DFT results

compound; space group; experiment; theory; cell volume per atom [Å³/atom]
Ba3Pt2Cu; Pnma; -; r2SCAN; 30.2
trigonal CrCsGe2Cl8; P-3; -; r²SCAN+U+rVV10; 26.6
orthorhombic VRb2S3; Cmcm; -; r²SCAN+rVV10; 27.2
rhombohedral ULa3Rb3Se8; R-3m; -; r²SCAN+rVV10; 35.3
monoclinic GaBa5Br5; C2/m; -; r²SCAN+rVV10; 41.0
Hf2ZrTaFe8; P3m1; -; r2SCAN; 14.4
monoclinic Pu2InKCl8; P2/m; -; r²SCAN+U; 33.8
Ag2AuIn; I4/mmm; -; r2SCAN; 18.4
Ta2Sb5S12; C2/m; -; r²SCAN+rVV10; 23.6
cubic OsNbLiGe; F-43m; -; r2SCAN; 14.3
triclinic C22H20CoN6O10; P-1; -; r²SCAN+rVV10; 9.3
orthorhombic SnCsF3; Pnma; SnCsF3 (P21/c): volume = 22.72 Å³/atom (296 K, diffraction); r2SCAN; 22.4
monoclinic Fe2KRbSe4; C2; -; r²SCAN+rVV10; 28.1
orthorhombic NpH2Br6; Pnnm; -; r²SCAN+rVV10; 28.0
monoclinic NpK2CsO4; C2/m; -; r2SCAN; 20.1
rhombohedral AuMgF6; R-3; -; r2SCAN; 12.7
BaSr3Pd; Pmn21; -; r²SCAN+rVV10; 46.9
trigonal TiNpBaO6; P-31c; -; r²SCAN+U; 16.1
LiAgCaBr4; Imma; -; r²SCAN+rVV10; 27.7
Sr2MnPt4Ge3; P-4m2; -; r2SCAN; 19.7
orthorhombic GaBiSr2Te5; Cmc21; -; r²SCAN+rVV10; 33.4
cubic RhNi4Hf; F-43m; -; r2SCAN; 12.4
rhombohedral RbFrI2; R-3m; -; r²SCAN+rVV10; 53.9
monoclinic Zn2Au5Cu2; C2/m; -; r2SCAN; 15.9